{"compound": "Ba2SrCaP2O", "space_group": "#63", "method": "GGA-PBEsol", "volume per atom [Å3/atom]": 26.3}
{"compound": "barium digermanate", "space_group": "#12", "method": "r²SCAN", "volume per atom [Å3/atom]": 12.4}
{"compound": "NaHgN3O6", "space_group": "#146", "method": "HSE06", "mass per unit volume [g/cc]": 3.641, "nearest-neighbor distance averaged over all atoms [Å]": 1.457, "lattice constant a [Å]": 7.306, "lattice parameter c [Å]": 10.70, "mean Na-site bond distance (CN = 6) [Å]": 2.475}
{"compound": "ordered CaSi0.25Ge0.75", "space_group": "#8", "system": "on the lattice of Sr4SiGe3", "method": "HSE06", "density of electronic states g(E) within roughly 0.2 eV on either side of the Fermi level [states/eV per atom]": 0.324}
{"compound": "LaTiTaO6", "space_group": "P-31c", "method": "SevenNet-0 (machine-learned potential)", "formation energy [eV atom⁻¹]": -3.23}
{"compound": "W4CuAgGa2", "space_group": "#6", "method": "GGA-PBEsol", "volume per atom [Å3/atom]": 15.3}
{"compound": "Co3Fe2Ni2", "space_group": "#44", "system": "at 15 GPa", "method": "HSE06", "density of electronic states g(E) within roughly 0.2 eV on either side of the Fermi level [states/eV per atom]": 0.390, "spin polarisation near the Fermi level [%]": -49.59, "largest local spin magnetic moment μ_spin [Bohr magnetons]": 2.972}
{"compound": "Hf4ZrBN4", "space_group": "#87", "method": "vdW-DF2", "formation energy [eV atom⁻¹]": -1.68}
{"compound": "C16H8N2", "space_group": "#2", "system": "at 2 GPa", "method": "HSE06+D3(BJ)", "calculated smallest direct gap [eV]": 1.978}
{"compound": "Ti3TaMn4", "space_group": "#47", "method": "HISS", "calculated E_gap [eV]": 0.00}
{"compound": "NbSn2S6", "space_group": "C2/m", "method": "N12-SX", "density of electronic states g(E) within roughly 0.2 eV on either side of the Fermi level [states/eV per atom]": 0.111}
{"compound": "Hf6PdSn", "space_group": "#143", "method": "PET-OMAD-S (machine-learned potential)", "volume per atom [Å3/atom]": 20.2}
{"compound": "Pb4Zn2Se3Te3", "space_group": "#12", "system": "at 3 GPa", "method": "HSE06", "calculated E_gap [eV]": 0.30}
{"compound": "scandium oxybromide", "space_group": "#12", "method": "DD-r²SCANH", "calculated E_gap [eV]": 5.79}
{"compound": "Cu3Pd3In2SnSb", "space_group": "#6", "system": "+0.5% biaxial strain in the (001) plane", "method": "r²SCAN", "density of electronic states g(E) within roughly 0.2 eV on either side of the Fermi level [states/eV per atom]": 0.270, "mean in-plane stress σ∥ (positive = tensile) [GPa]": 0.900}
{"compound": "NbCu7", "space_group": "Fm-3m", "method": "GGA-PBEsol", "remark": "doubtful", "magnetic moment [Bohr magnetons per atom]": 0.20}
{"compound": "Fe3AlN4", "space_group": "#160", "method": "LDA", "remark": "doubtful: it includes the strain energy of another functional's geometry", "formation energy [eV atom⁻¹]": -0.72}
{"compound": "GeBi2S2Te2", "space_group": "#44", "system": "at 2 GPa", "method": "HSEsol", "calculated E_gap [eV]": 0.00}
{"compound": "Y2S2Se", "space_group": "#71", "method": "r²SCAN", "volume per atom [Å3/atom]": 27.6}
{"compound": "CoSiPt4", "space_group": "Cmmm", "method": "GGA-PBEsol", "volume per atom [Å3/atom]": 13.7}
{"compound": "Cu", "space_group": "Fm-3m", "method": "HSE06", "calculated E_gap [eV]": 0.00, "experiment": "band gap = 0 eV (a metal, no gap)"}
{"compound": "Ru2RhCo4Ni", "space_group": "#123", "method": "r²SCAN", "density of electronic states g(E) within roughly 0.2 eV on either side of the Fermi level [states/eV per atom]": 0.922, "spin polarisation near the Fermi level [%]": -43.45, "largest local spin magnetic moment μ_spin [Bohr magnetons]": 2.115}
{"compound": "HfVS3Te", "space_group": "P3m1", "method": "r²SCAN+rVV10", "density of electronic states g(E) within roughly 0.2 eV on either side of the Fermi level [states/eV per atom]": 0.398, "spin polarisation near the Fermi level [%]": 76.19, "largest local spin magnetic moment μ_spin [Bohr magnetons]": 1.533}
{"compound": "Ge4SSe2Te", "space_group": "#10", "system": "at 3 GPa", "method": "LDA", "volume per atom [Å3/atom]": 20.8}
{"compound": "Ca3Ir2O6", "space_group": "#167", "method": "MACE-MPA-0 (machine-learned potential)", "lowest ω_opt(Γ) (< 0 if imaginary) [cm-1]": 28.13}
{"compound": "In2Al4As3Bi3", "space_group": "#156", "system": "on the lattice of In2Al4As3Sb3", "method": "PET-OMAD-S+D3(BJ) (machine-learned potential)", "second-order elastic constant C44 [GPa]": 18.22, "Hill-averaged Poisson ratio": 0.357, "longitudinal acoustic velocity (polycrystalline average) [km s⁻¹]": 3.835, "polycrystalline transverse sound velocity [km s⁻¹]": 1.808, "Debye characteristic temperature from elastic data [K]": 202.6}
{"compound": "Cs2YScSe4", "space_group": "#164", "system": "+3.6% biaxial strain in the (11-20) plane, other dimensions held", "method": "BEEF-vdW", "strain energy [meV/atom]": 19.51, "mean in-plane stress σ∥ (positive = tensile) [GPa]": 2.548}
{"compound": "C18H16Cl2N4O2Se2", "space_group": "#2", "method": "rVV10", "remark": "without LO-TO splitting", "highest optical phonon frequency at Γ [cm-1]": 3235}
{"compound": "Pd2Se3", "space_group": "#166", "method": "PBEsol+DMFT", "max. long-lived d moment (PM state) [Bohr magnetons]": 0.051, "largest instantaneous d-shell magnetic moment [Bohr magnetons]": 0.922, "quasi-particle mass in units of the bare band mass": 1.061}
{"compound": "Ba2BiNbO6", "space_group": "C2/m", "method": "mBJ", "calculated smallest direct gap [eV]": 2.698, "experiment": "Ba2BiNbO6 (double perovskite, R-3): smallest direct gap = 3.24 eV (film, UV-vis transmission and reflection)"}
{"compound": "InGa3BP5", "space_group": "R3m", "system": "-2.25% biaxial strain in the (11-20) plane", "method": "GGA-PBEsol", "volume per atom [Å3/atom]": 18.8}
{"compound": "BaMgF4", "space_group": "Cmcm", "system": "+2% uniaxial strain along [010]", "method": "SCAN0", "calculated E_gap [eV]": 10.30, "experiment": "unstrained BaMgF4 (Cmc21): optical gap = 9.5 eV (absorption onset from transmission and excitation spectra)"}